{"compound": "MgHgTe2", "space_group": "#122", "method": "r2SCANh", "static dielectric constant ε0": 12.6}
{"compound": "Na3Co2AlO6", "space_group": "#164", "method": "r2SCAN+U", "static dielectric constant ε0": 7.9}
{"compound": "RaSrDy4O8", "space_group": "#26", "method": "PBE0", "static dielectric constant ε0": 21.0}
{"compound": "CuV2O6 (copper metavanadate)", "space_group": "#2", "method": "r2SCAN, with HSE06's ε∞", "static dielectric constant ε0": 11.3}
{"compound": "BaCu2SnS4", "space_group": "P3121", "method": "r2SCAN+rVV10", "static dielectric constant ε0": 11.4}
{"compound": "Zr3TiSn4O12", "space_group": "#6", "method": "r2SCANh", "static dielectric constant ε0": 25.9}
{"compound": "chalcopyrite zinc tin arsenide", "method": "DFT (r2SCAN)", "static dielectric constant ε0": 16.1, "measured": "static permittivity 15.6 (300 K)"}
{"compound": "Zr3SnO8", "space_group": "#1", "method": "DFT (r2SCAN)", "static dielectric constant ε0": 19.4}
{"compound": "Li7W5O16", "space_group": "#1", "method": "r2SCAN+U, with HSE06's ε∞", "static dielectric constant ε0": 16.2}
{"compound": "hexagonal Li2O2", "space_group": "P63/mmc", "method": "DFT (r2SCAN)", "static dielectric constant ε0": 8.6}
{"compound": "Li2BaGeS4", "space_group": "I-42m", "method": "hybrid DFT (HSE06)", "static dielectric constant ε0": 8.8}
{"compound": "Cu2Ga2TeS3", "space_group": "#5", "method": "r2SCAN+rVV10", "static dielectric constant ε0": 10.9}
{"compound": "Bi2WO6", "space_group": "Pca21", "method": "r2SCANh", "static dielectric constant ε0": 41.5, "measured": "static permittivity 60 (russellite, 298 K)"}
{"compound": "BaAu2SnS4", "space_group": "#20", "method": "r2SCAN+rVV10", "static dielectric constant ε0": 11.6}
{"compound": "Ga4GeSb2Se", "space_group": "I-42m", "method": "DFT (r2SCAN)", "static dielectric constant ε0": 17.7}
{"compound": "t-zirconium dioxide", "method": "PBE0", "static dielectric constant ε0": 51.1, "measured": "static permittivity 26 (tetragonal, ceramic, 298 K, at 100 kHz)"}
{"compound": "BaPbAl4O8", "space_group": "#44", "method": "hybrid DFT (HSE06)", "static dielectric constant ε0": 18.3}
{"compound": "LaZrSbO6", "space_group": "#149", "method": "DFT (r2SCAN)", "static dielectric constant ε0": 18.0}
{"compound": "Li2NiSiO4 (lithium nickel silicate)", "space_group": "#31", "method": "r2SCAN+U, with HSE06's ε∞", "static dielectric constant ε0": 6.1}
{"compound": "ScInS3", "space_group": "#36", "method": "r2SCAN+rVV10", "static dielectric constant ε0": 12.2}
{"compound": "La3Ga5O12", "space_group": "Ia-3d", "method": "HSE06+D3", "static dielectric constant ε0": 12.6}
{"compound": "monoclinic barium orthotitanate", "method": "DFT (r2SCAN)", "static dielectric constant ε0": 14.6}
{"compound": "chalcopyrite BeGeP2", "method": "r2SCANh", "static dielectric constant ε0": 10.2}
{"compound": "Rb2NaMnF6", "space_group": "#139", "method": "r2SCAN+U, with HSE06's ε∞", "static dielectric constant ε0": 6.0}
{"compound": "KSnAs", "space_group": "P63mc", "method": "DFT (r2SCAN)", "static dielectric constant ε0": 11.4}
{"compound": "Ba2Si5N8", "space_group": "#31", "method": "DFT (r2SCAN)", "static dielectric constant ε0": 11.5}
{"compound": "BaLu2O4", "space_group": "#62", "method": "r2SCANh", "static dielectric constant ε0": 16.7}
{"compound": "KInO2", "space_group": "#166", "method": "r2SCANh", "static dielectric constant ε0": 9.5}
{"compound": "Zn2PN3", "space_group": "#36", "method": "HSEsol", "static dielectric constant ε0": 9.8}
{"compound": "Zn2Al2S5", "space_group": "P21", "method": "r2SCANh", "static dielectric constant ε0": 7.4}
{"compound": "LiCuO", "space_group": "#139", "method": "DFT (r2SCAN)", "static dielectric constant ε0": 7.9}
{"compound": "MgAl2O4 spinel", "space_group": "Fd-3m", "method": "DFT (r2SCAN)", "static dielectric constant ε0": 7.9, "measured": "static permittivity 7.9 (polycrystal, 96.6% dense, 295 K, Hakki-Coleman microwave resonator)"}